DFT results

Cd substituting for Au (next to 3 In and 6 Lu) in LuAuIn in P31m (1 in 9) was studied in r2SCAN, where its lattice parameter along the a axis equals 7.701 Å, its unit cell dimension c equals 3.850 Å, its average distance from the dopant site to its 9 nearest neighbors equals 3.042 Å and its ΔV_atom/V_atom equals 0.845 %.

A neutral Vac_W center (15-fold site) in V8 W5 in No. 166 (52-atom cell, V-rich growth conditions) was studied in PET-OMat-S (machine-learned potential), where its formation energy equals 4.33 eV.

Gd substituting for Ti in cubic SrTiO3 in Pm-3m (25% Gd) was studied in optB86b-vdW+U, where its calculated widest band gap in the vicinity of the Fermi level equals 2.330 eV and its calculated E_gap (HOMO-LUMO) equals 0.000 eV. As measured, undoped SrTiO3 (Pm-3m) has a band gap of 3.2 eV (powder, photoelectrochemical photocurrent spectrum).

ordered Hf0.5Ti0.5S in No. 44 was studied in RPA@r²SCAN, where its ΔH_mix relative to TiS (P-6m2) and HfS (P-6m2) equals 10.73 meV/atom.

Within r2SCAN, a Be_B center (site 3 of 4) in As3 B4 Ga2 Sb3 in No. 156 (1-in-12 replacement) is found to have a lattice parameter along the a axis of 3.775 Å, a unit cell dimension c of 18.59 Å, an average distance from the dopant site to its 4 nearest neighbors of 2.357 Å and a ΔV_atom/V_atom of 1.055 %.

A neutral O_i center in Al1 In1 N4 Y2 in No. 6 (32-site supercell, all Δμ = 0 relative to the elemental phases) was studied in HSE06, where its formation energy equals -1.90 eV.

A neutral Mn_Cu center in Cu1 Mn2 Se4 in No. 227 (28 atoms per supercell) was studied in r²SCAN+rVV10, where its density of states N(E) averaged over approximately EF ± 0.4 eV equals 0.369 states/eV per atom, its spin polarization near the Fermi level equals 95.49 %, its net magnetic moment of the simulation cell (spin only) equals 34 μB and its largest local spin magnetic moment μ_spin equals 4.227 μB.

Within PBEsol, a (0 0 1)-oriented surface of Al1 In2 in No. 15 (t_film = 6.7 Å) is found to have a density of states N(E) averaged over approximately EF ± 0.2 eV of 0.459 states/eV per atom.

A (0 0 1)-oriented surface of Ge1 Sc2 in No. 129 (t_film = 22.3 Å) was studied in r2SCAN, where its WF equals 2.99 eV.

Within HSE06, a (1 1 0)-oriented surface of H1 La1 O1 in No. 216 (t_film = 7.9 Å) is found to have an ionization energy of 5.09 eV.

Within PBEsol, an O_N center in Br1 N1 Zn2 in No. 33 (1-in-8 replacement) is found to have a calculated widest band gap in the vicinity of the Fermi level of 1.664 eV and a calculated E_gap (HOMO-LUMO) of 0.000 eV. In the lab, undoped Br1 N1 Zn2 (Pna21) shows a band gap of 3.28 eV.

B4 Ir4 Rh1 Y2 in No. 69 was studied in r²SCAN+SOC, where its density of states N(E) averaged over approximately EF ± 0.4 eV equals 0.260 states/eV per atom.